| Compound | Symmetry | System | Theory | Remark | Result | experiment |
|---|---|---|---|---|---|---|
| BiCl6In | P312 | - | vdW-DF-cx | without LO-TO splitting | highest zone-center phonon 253 cm⁻¹ | - |
| L12 TaRh3 | Pm-3m | -1.2% uniaxial strain along [110] | HSE06 hybrid DFT | - | volume 14.2 Å³ per atom | unstrained TaRh3 (Pm-3m): volume = 14.38 Å³/atom (diffraction) |
| GaO4Ta | F-43m | - | OFR2 | - | formation energy -2.34 eV per atom | - |
| Cu4Ni2Sb3Sn3 | R32 | +3% biaxial strain parallel to (11-20) | DFT-LDA | doubtful | energy relative to the unstrained cell 15.06 meV/atom | - |
| Hf2InMg | Fm-3m | - | SCAN | - | density of states within about 0.2 eV of the Fermi level 0.798 states/eV per atom; mean Fermi velocity 3.485 10⁵ m/s | - |
| BCo | Pnma | - | HSE06 hybrid DFT | without LO-TO splitting | highest zone-center phonon 729 cm⁻¹ | - |
| Sn2Si3 | Imm2 | at 3 GPa | rMS-RPBEl | - | density of states within about 0.2 eV of the Fermi level 0.060 states/eV per atom | - |
| CuIn4Ni2 | I4/mmm | - | SevenNet-l3i5 (machine-learned potential) | - | shear modulus (Hill average) 18.87 GPa; Young's modulus (Hill average) 52.84 GPa; elastic constant C11 107.9 GPa; elastic constant C12 77.67 GPa; elastic constant C13 78.82 GPa; elastic constant C33 107.4 GPa | - |
| SSeW | P-6m2 | shear strain of +3.6% between the [1-100] and [0001] directions | rVV10 | - | lowest optical phonon at the zone centre (negative if imaginary) 19.89 cm⁻¹ | - |
| CaLaSe2 | R-3m | - | rVV10 | - | density of states within about 0.2 eV of the Fermi level 0.467 states/eV per atom; mean Fermi velocity 4.912 10⁵ m/s | - |
| N4TaTi2Zr | P2/m | - | PBEsol+DMFT | - | theoretical band gap 0.00 eV | - |
| Hf2CrN | P63/mmc | - | HSE06 hybrid DFT | not the ground state | magnetic moment 1.05 μB per atom | - |